{"formula": "Zn2C", "sg": "P63/mmc", "xc": "r2SCAN+SOC", "formation enthalpy [eV/atom]": 0.89}
{"formula": "TiV2Co6Sn3", "sg": "Immm", "xc": "mBEEF", "N(E) within ~0.4 eV of EF [states/eV per atom]": 0.343, "spin polarisation of the electronic states near the Fermi level [%]": 95.47, "largest local spin magnetic moment μ_spin [μ_B]": 1.204}
{"formula": "Pt5PdGe2Si", "sg": "Amm2", "xc": "r2SCAN", "mean atomic volume [Å^3/atom]": 15.1}
{"formula": "ZrPt2S5Se", "sg": "P3m1", "xc": "HSE06+D3(BJ)", "remark": "doubtful: the gap is so narrow that the bands may be crossed or inverted", "calculated smallest valence-to-conduction band gap at the same k-point [eV]": 0.992}
{"formula": "InGa4N5", "sg": "R3m", "xc": "PBEsol", "transverse sound velocity vt of the polycrystalline aggregate [km s⁻¹]": 3.732, "θD from the mean sound velocity [K]": 538.4}
{"formula": "Ti2SiC", "sg": "P4/mmm", "case": "[100] axis strained uniaxially by +0.5%", "xc": "HSE06", "remark": "without LO-TO splitting", "ω_max(Γ) [cm^-1]": 556}
{"formula": "W2C", "sg": "Pnnm", "xc": "PBEsol", "electron-phonon coupling strength λ": 0.689, "electron mean free path (EMFP) at room temperature [nm]": 4.339}
{"formula": "HCl phase III", "case": "at 1 GPa", "xc": "LDA", "calculated energy band gap [eV]": 4.83}
{"formula": "MoNi", "sg": "P4/mmm", "case": "on the lattice of MoIr", "xc": "HISS", "spin polarisation of the electronic states near the Fermi level [%]": 15.15, "largest local spin magnetic moment μ_spin [μ_B]": 0.930}
{"formula": "WMoSi2", "sg": "Imm2", "case": "lattice fixed to that of WTiSi2", "xc": "PBEsol", "N(E) within ~0.2 eV of EF [states/eV per atom]": 0.774, "mean magnitude of the group velocity on the Fermi surface [10⁵ m/s]": 4.980, "polarization-averaged intraband plasma energy [eV]": 6.499, "direction-averaged ρλ [10⁻¹⁶ Ω m²]": 6.719}
{"formula": "InAlO3", "sg": "R3c", "xc": "PET-OMat-S (machine-learned potential)", "remark": "without LO-TO splitting", "ω_max(Γ) [cm^-1]": 656}
{"formula": "BaCaZnBi2", "sg": "Cmc21", "xc": "HISS", "calculated energy band gap [eV]": 0.59}
{"formula": "NiHgF6", "sg": "R-3", "xc": "PBEsol+U", "mh* (harmonic average over directions) [mₑ]": 3.154}
{"formula": "chalcopyrite-type CuPN2", "case": "[001] axis strained uniaxially by +1.6%", "xc": "TM", "mean atomic volume [Å^3/atom]": 9.6}
{"formula": "RbNaCdTe2", "sg": "I-4m2", "xc": "LDA", "calculated energy band gap [eV]": 0.89}
{"formula": "Ba2SrB2O6", "sg": "R-3m", "xc": "r2SCAN", "compression modulus [GPa]": 83}
{"formula": "K4HCl2Br", "sg": "P2/m", "xc": "HSE06", "calculated energy band gap [eV]": 4.83}
{"formula": "GeAs", "sg": "I4mm", "xc": "HSE06", "N(E) within ~0.2 eV of EF [states/eV per atom]": 0.196, "mean magnitude of the group velocity on the Fermi surface [10⁵ m/s]": 16.67}
{"formula": "Al2B3N5", "sg": "I-4m2", "case": "at 2 GPa", "xc": "HSE06", "calculated smallest valence-to-conduction band gap at the same k-point [eV]": 4.629}
{"formula": "Ba2ZrPdO6", "sg": "Fm-3m", "xc": "HSE06", "calculated smallest valence-to-conduction band gap at the same k-point [eV]": 2.684}
{"formula": "TlGa4AlSb6", "sg": "P3m1", "xc": "HISS+SOC", "remark": "doubtful: the gap is so narrow that the bands may be crossed or inverted", "calculated smallest valence-to-conduction band gap at the same k-point [eV]": 0.049}
{"formula": "CdHg2Zn2Se5", "sg": "R3m", "case": "+1.2% biaxial strain in the (0001) plane", "xc": "BLYP", "calculated energy band gap [eV]": 0.00}
{"formula": "MgY2SiO6", "sg": "R-3", "xc": "PBEsol", "Hill shear modulus [GPa]": 73.85, "Hill-averaged Young's modulus [GPa]": 194.1, "c11 [GPa]": 320.7, "c12 [GPa]": 128.2, "c13 [GPa]": 81.98, "c33 [GPa]": 338.9}
{"formula": "TaCu", "sg": "P-6m2", "xc": "LDA", "formation enthalpy [eV/atom]": 0.27}
{"formula": "MgO", "sg": "Fm-3m", "case": "+3.6% biaxial strain in the (110) plane", "xc": "r2SCAN", "mean atomic volume [Å^3/atom]": 9.8, "expt.": "unstrained MgO (Fm-3m): volume = 9.28 Å³/atom (77 K, diffraction)"}
{"formula": "Mg2GeO4", "sg": "Imma", "case": "at 8 GPa", "xc": "r2SCAN", "mean atomic volume [Å^3/atom]": 9.8, "expt.": "Mg2GeO4 (Fd-3m) at ambient pressure: volume = 10.01 Å³/atom (diffraction)"}
{"formula": "TiPdGe", "sg": "F-43m", "case": "-1.5% biaxial strain in the (110) plane", "xc": "LDA", "mean atomic volume [Å^3/atom]": 16.3, "expt.": "unstrained TiPdGe (P-62m): volume = 15.52 Å³/atom (293 K, diffraction)"}
{"formula": "HfZrTi2As2", "sg": "I4mm", "case": "at 10 GPa", "xc": "r2SCAN", "frequency of the lowest Γ-point optical mode (negative values denote imaginary frequencies) [cm^-1]": 112.8}
{"formula": "FeNi5", "sg": "P4/mmm", "xc": "r2SCAN-L", "calculated energy band gap [eV]": 0.00}
{"formula": "PtPd6Cu", "sg": "Fm-3m", "xc": "LDA", "N(E) within ~0.2 eV of EF [states/eV per atom]": 1.513}
{"formula": "ZrAuGa", "sg": "F-43m", "xc": "PET-OMAD-S (machine-learned potential)", "compression modulus [GPa]": 137}
{"formula": "LaScTa2O8", "sg": "C2", "case": "(100) biaxial strain, ε = -3%", "xc": "RS-DDH", "calculated energy band gap [eV]": 5.80}